C23H11F5Te2S2 (P-1, #2) by HSE06+D3(BJ) => calculated band gap 2.27 eV
Rb4KNaSb2 (P-6m2) by GGA-PBEsol => energy of formation -0.39 eV per atom
BaCu3O5Sr (C2/m, #12), ordered, space group C2/m, 100% unlike pairs by SevenNet-l3i5 (machine-learned potential) => transverse speed of sound in a polycrystal 2.750 km/s, elastic Debye temperature 374.3 K
Ag3AlCu3 (R3m, #160) by vdW-DF2 => density of states within about 0.2 eV of the Fermi level 0.266 states/eV per atom
platinum tetrafluoride (I4_1md, #109), +0.75% axial strain in the [110] direction by HSE => calculated band gap 3.38 eV
Hf8Ru3Au (P4/mmm) by MS0 => energy of formation -0.53 eV per atom
AgCrF5 (Immm, #71), FM state by GGA-PBEsol => volume 14.5 Å³ per atom
O7SrTi3 (P2_1/m, #11) by GGA-PBEsol => calculated band gap 2.44 eV
AgCuGeHgS4 (I-4, #82), -3% axial strain in the [100] direction by r²SCAN => volume 21.3 Å³ per atom
Cu2GeO3 (Cc, #9) by r2SCAN0 => calculated band gap 2.43 eV
CdCN2 (R-3m), -2.4% biaxial strain in the (0001) plane, other dimensions held by vdW-DF3-opt1 => energy relative to the unstrained cell 9.509 meV/atom, mean in-plane stress, positive in tension -4.896 GPa
B8 beryllium selenide, external pressure of 4 GPa by GLLB-SC => mean electron mass 0.39 electron masses
ordered Si0.5Ge0.5O2 (P2_1/c, #14) by HSEsol => calculated smallest direct gap 5.112 eV
Ag2GeO4Pb (I222, #23), external pressure of 4 GPa by SCAN => mean electron mass 0.71 electron masses
AsCaO6Sb (P312, #149) by GGA-PBEsol => mean electron mass 0.41 electron masses
CoCu2Mo (Cmcm, #63) by MACE-MPA-0 (machine-learned potential) => volume 12.5 Å³ per atom
BaBiNaTe3 (P2_1/m, #11) by GGA-PBEsol => energy of formation -0.87 eV per atom
CoGeIrMn (F-43m, #216) by MACE-MPA-0 (machine-learned potential) => longitudinal speed of sound in a polycrystal 4.883 km/s, transverse speed of sound in a polycrystal 1.995 km/s, elastic Debye temperature 284.5 K
Br4Cl2K2Se (I4/m, #87) by GGA-PBEsol => calculated smallest direct gap 2.118 eV
AuMo2 (I4/mmm, #139), external pressure of 5 GPa by r²SCAN => lattice constant a 2.663 Å, lattice constant c 13.37 Å, density 13.62 g/cm³, mean distance to the nearest neighbour 2.663 Å, shortest distance from Au to its first shell of neighbours 2.663 Å, longest distance from Au to its first shell of neighbours 2.914 Å
boron arsenide (P4_2/mnm, #136) by r²SCAN => calculated smallest direct gap 1.346 eV [experiment: BAs (zinc blende, F-43m): smallest direct gap 4.12 eV (300 K, spectroscopic ellipsometry)]
6H-ZnS (P63mc), +3% uniaxial strain along [11-20] by GGA-PBEsol => hole mass (harmonic mean over directions) 0.388 m_e, energy relative to the unstrained cell 4.699 meV/atom, uniaxial stress, positive in tension 2.703 GPa [experiment: unstrained ZnS (phase not stated): hole mass 0.58 m_e (300 K, zincblende and wurtzite not distinguished)]
CH5NSe2 (Pc, #7), external pressure of 4 GPa by HSE06+D3 => calculated smallest direct gap 1.657 eV
carbon dioxide (P4_2/mnm, #136), external pressure of 0.5 GPa by r2SCAN+D3(BJ) (remark: without LO-TO splitting) => top optical phonon 2372 cm⁻¹ [experiment: CO2 (alpha-CO2 (cubic), Pa-3): highest zone-centre phonon 2344 cm⁻¹ (film, 65 K, infrared transmission spectroscopy)]